When CdBe2Se3 (#43) is calculated with r2SCAN+rVV10, the bulk modulus is 69 GPa. We ran r2SCAN+rVV10 on a (110) slab of InO(OH) (indium oxyhydroxide) (#31) and found that its surface energy is 1.07 J/m2. When LiMnAlF6 (P-31c) is calculated with r2SCAN+rVV10, the volume is 10.4 Å³/atom. We ran r²SCAN on Na2Mn3O7 (#2) and found that its net moment is 0.00 μB/atom. We ran r2SCAN, harmonic on Heusler Co2FeGe (#225) and found that its lowest optical phonon at Γ (negative if imaginary) by r2SCAN is 214 cm⁻¹, its highest phonon at Γ without the LO shift by r2SCAN is 252 cm⁻¹, its lowest phonon among the waves that double the cell (negative if imaginary) by r2SCAN is 142 cm⁻¹, its most imaginary phonon (negative, or 0 if there is none) by r2SCAN is 0 cm⁻¹, its top of the phonon spectrum by r2SCAN is 291 cm⁻¹ and its mean phonon frequency by r2SCAN is 211 cm⁻¹. We ran r2SCAN+U on Li3FeSiO5 (Pna21) and found that its net moment is 0.00 μB/atom. When Ti2Sn3O10 (#4) is calculated with HSE, the calculated band gap is 3.49 eV. We ran r2SCAN+rVV10 on the (112) ordered Mg0.5Cd0.5S surface (#115) and found that its surface energy is 0.68 J/m2. When Mn2Fe3W(PO4)6 (#146) is calculated with derived from the RPA on the spins' coupling (on r2SCAN+U's orbitals), the lead of the best antiparallel order over parallel spins by the RPA is 14 meV per magnetic atom. We ran HSE on Tl2MnSnTe4 (#121) and found that its calculated band gap is 0.92 eV. When BaAl2O4 (P6322) is calculated with r²SCAN, the energy of formation is -3.32 eV/atom. In experiments on BaAl2O4 (P63), the formation enthalpy is -2324 kJ/mol (298 K, Kubaschewski's thermochemical tables). When monoclinic As2Se3 (P21/c) is calculated with an optimally tuned hybrid with spin-orbit coupling, the calculated band gap is 2.10 eV. As measured, As2Se3 (P21/c) has an optical gap of 2.0 eV (monoclinic, single crystal, 10 K, direct-transition fit to absorption edge). We ran r2SCAN+U on Ba3VO6 (Cmc21) and found that its energy of formation is -2.80 eV/atom. We ran r²SCAN on Ba4Zr3O10 (#139) and found that its net moment is 0.00 μB/atom. When Rb2BaCl6 (#2) is calculated with r2SCAN+rVV10, the shear modulus is 8 GPa and the Young's modulus is 22 GPa. We ran r²SCAN on the (321) CdSb2 surface (#98) (remark: may be polar) and found that its surface energy is 0.43 J/m2. We ran r²SCAN on Co2WAl (Fm-3m) and found that its density is 10.83 g/cm³, its energy above competing phases is 75 meV/atom, its cohesive energy is 5.45 eV/atom and its states at Fermi level is 0.44 per eV per atom. We ran r²SCAN on TiV2N (#129) and found that its density is 5.79 g/cm³, its energy above competing phases is 5 meV/atom, its cohesive energy is 5.71 eV/atom and its states at Fermi level is 0.62 per eV per atom. When Fe4Zn5 (I4/mmm) is calculated with r²SCAN, the calculated band gap is 0.00 eV. When Fe2CoB2 (P4/mbm) is calculated with r²SCAN, the energy of formation is -0.23 eV/atom. When KLa2CuSe4 (Cmcm) is calculated with r2SCAN+rVV10, the net moment is 0.00 μB/atom. When cubic perovskite strontium cobaltite (#221) is calculated with r²SCAN, the bulk modulus is 157 GPa. We ran r²SCAN on Na2Ti3O7-type lithium trititanate and found that its net moment is 0.00 μB/atom. We ran r²SCAN on Mg3Zr2O7 (#63) and found that its net moment is 0.00 μB/atom.